## W4CrFePtCu (space group Pbcm)
r2SCAN meta-GGA results
largest site-resolved magnetic moment: 3.08 μB
magnetisation μ0M: 0.08 T
absolute spin polarisation at the Fermi level: 5 %

## Lu2Fe4GeSiC2 (space group Amm2)
r2SCAN meta-GGA results
rigidity modulus: 81 GPa
elastic modulus: 204 GPa

## ScIrSbTe5 (space group R3m, No. 160)
r²SCAN+rVV10 results
total magnetic moment per atom: 0.00 μB per atom

## Ti4CoPd11 (space group Amm2, No. 38)
DFT (PBEsol) results
largest site-resolved magnetic moment: 0.58 μB
magnetisation μ0M: 0.02 T
absolute spin polarisation at the Fermi level: 66 %
energy change from FM to the most stable non-FM ordering: 4 meV per magnetic atom

## Ag2HfO3 (space group C2/m, No. 12)
r2SCAN meta-GGA results
crystallographic density Dx: 8.16 g cm⁻³
decomposition energy ΔEd (compound minus competing phases): 44 meV per atom
E_coh per atom: 5.37 eV atom⁻¹

## WRe3N (space group P63mc, No. 186)
r2SCAN meta-GGA results
enthalpy of formation: -0.12 eV atom⁻¹

## MnTiO(PO4) (space group C2/c)
r²SCAN+U results
maximum altermagnetic spin splitting: 0.04 eV
average altermagnetic spin splitting: 0.012 eV
E(lowest non-altermagnetic order) − E(lowest altermagnetic order): 1.5 meV per magnetic atom

## Sr3AlWN5 (space group P-1)
r2SCAN meta-GGA results
total magnetic moment per atom: 0.00 μB per atom

## YPtGe (space group I41md, No. 109)
r2SCAN meta-GGA results
bulk modulus B0: 123 GPa

## GaV12O30 (space group Pmm2, No. 25)
r2SCAN meta-GGA results
crystallographic density Dx: 3.50 g cm⁻³
decomposition energy ΔEd (compound minus competing phases): 79 meV per atom
E_coh per atom: 5.77 eV atom⁻¹
density of states at the Fermi level: 0.14 per eV per atom

## TiAg4 (space group I4/m, No. 87)
r2SCAN meta-GGA results
rigidity modulus: 43 GPa
elastic modulus: 114 GPa

## TiMnSn4 (space group P6222, No. 180)
r2SCAN meta-GGA results
rigidity modulus: 34 GPa
elastic modulus: 88 GPa

## Ni7Fe22O40 (space group P-1)
r²SCAN+U results
crystallographic density Dx: 5.16 g cm⁻³
decomposition energy ΔEd (compound minus competing phases): 36 meV per atom

## α-Na2Ti3Cl8 (10-14) surface
r2SCAN meta-GGA results
remark: may be polar
surface energy γ: 0.35 J/m^2

## Sn2(PO4)Cl (space group Ama2)
r²SCAN+rVV10 results
rigidity modulus: 23 GPa
elastic modulus: 57 GPa

## Ti3OsIr (space group P4mm)
r2SCAN meta-GGA results
enthalpy of formation: -0.78 eV atom⁻¹

## HoVO4 (space group I41/amd)
HSE06 hybrid DFT results
remark: 4f levels left out
calculated Eg (direct): 4.48 eV
experiment: band gap = 3.79 eV (optical absorption)

## Mn4N3 (space group I4/mmm, No. 139)
r2SCAN meta-GGA results
bulk modulus B0: 141 GPa

## Ni2GeTe5 (space group R3m, No. 160)
r²SCAN+rVV10 results
cell volume per atom: 23.9 Å³ per atom

## Mn4Ge (space group I4/m, No. 87)
r2SCAN meta-GGA results
bulk modulus B0: 85 GPa

## ScAlP (space group P4/nmm, No. 129)
r²SCAN+rVV10 results
crystallographic density Dx: 3.21 g cm⁻³
decomposition energy ΔEd (compound minus competing phases): 39 meV per atom
E_coh per atom: 4.93 eV atom⁻¹
density of states at the Fermi level: 0.21 per eV per atom

## Nb3MoMn8Sn4 (space group Pm-3m, No. 221)
r2SCAN meta-GGA results
cell volume per atom: 16.5 Å³ per atom

## FeZrF7 (space group C2/c)
r²SCAN+U+rVV10 results
cell volume per atom: 12.5 Å³ per atom

## Ti4MnAl3 (space group P4/mmm, No. 123)
DFT (PBEsol) results
cell volume per atom: 15.0 Å³ per atom